DFT results

AuIn2 (Fm-3m), -1% biaxial strain in the (001) plane; DFT (PBE); calculated energy gap 0.00 eV [measured: unstrained AuIn2 (Fm-3m): band gap = 0 eV (a metal, no gap)]
Ba₂BiTaO₆ (Pmm2, #25); DFT (PBE); calculated energy gap 2.07 eV [measured: Ba2BiTaO6 (R-3): band gap = 3.2 eV (film, 40 nm, optical absorption)]